First-principles data

compound & space group & system & measured & method & remark & result \\
\hline
AlAs₄In₄P & #44 & - & - & r²SCAN+rVV10 & - & CBM effective mass 0.05 m₀ \\
CuMoRu & #107 & - & - & GGA-PBEsol & - & D(E) averaged from about 0.2 eV below to about 0.2 eV above EF 0.901 states/eV per atom; average band velocity magnitude at EF 2.542 10⁵ m/s; Drude ħω_p (rms average over x, y and z) 3.780 eV; intraband plasma frequency ωp (E ∥ ab) 3.958 eV; c-axis unscreened plasma energy 3.396 eV; orientation-averaged ρλ product 10.84 10⁻¹⁶ Ω m² \\
Y2PtAg & Fm-3m & - & - & optPBE-vdW & - & lowest zone-center optical phonon frequency (negative if imaginary) 54.85 cm-1 \\
CaO₃ & #41 & - & - & r²SCAN & without LO-TO splitting & highest Γ-point phonon frequency 919 cm-1 \\
In3GaP3As & Cm & -1.2% biaxial strain in the (001) plane & - & r²SCAN & - & elastic strain energy 2.704 meV/atom; average in-plane normal stress (+ tensile, − compressive) -1.464 GPa \\
vanadium aluminum carbide (V₂AlC) & #166 & - & V2AlC (P63/mmc): resistivity = 26 μΩ cm (295 K) & GGA-PBEsol & - & electron-phonon resistivity at 300 K 31.9 μΩ·cm \\
SSeZr & #10 & - & SSeZr (P-3m1): band gap = 1.46 eV (single crystal, n-type, approximate) & HSE06+D3(BJ) & - & calculated band-gap energy 1.16 eV \\
Hf₂Sc₉Zr & #71 & -1.5% strain applied along the [010] axis & - & GGA-PBEsol & - & atomic volume 22.6 Å3/atom \\
InMnSn & #107 & - & - & GGA-PBEsol & - & D(E) averaged from about 0.2 eV below to about 0.2 eV above EF 0.664 states/eV per atom; average band velocity magnitude at EF 5.080 10⁵ m/s; spin polarization P close to the Fermi level -26.83 %; largest on-site spin moment 3.457 Bohr magnetons \\
CdHg5S4Te2 & P3m1 & - & - & SevenNet-0 (machine-learned potential) & - & lowest zone-center optical phonon frequency (negative if imaginary) 13.09 cm-1 \\
NaSe₂Ta & #187 & - & - & TASK & - & calculated min. direct gap 1.496 eV \\
Mg2Pd3In & R-3m & - & - & MACE-MPA-0 (machine-learned potential) & - & C44 27.41 GPa; Poisson's ratio from the Hill-averaged bulk and shear moduli 0.335; longitudinal acoustic velocity (polycrystalline average) 4.231 km s⁻¹; transverse elastic wave velocity in the polycrystal 2.108 km s⁻¹; θD from the mean sound velocity 265.3 K \\
InN₄PZn₂ & #82 & - & - & GGA-PBEsol & - & G_Hill 83.94 GPa; E_VRH 217.4 GPa; C11 247.1 GPa; C12 131.3 GPa; C13 145.2 GPa \\
CoIn & #221 & - & - & r²SCAN+rVV10 & - & D(E) averaged from about 0.2 eV below to about 0.2 eV above EF 0.593 states/eV per atom; average band velocity magnitude at EF 5.359 10⁵ m/s; spin polarization P close to the Fermi level -26.50 %; largest on-site spin moment 0.896 Bohr magnetons \\
Cl₂H₅N & #44 & at 8 gigapascals & - & rVV10 & - & atomic volume 10.7 Å3/atom \\
HfTiGe2C4 & P3m1 & - & - & r²SCAN+D3(BJ) & doubtful & CBM effective mass 0.73 m₀ \\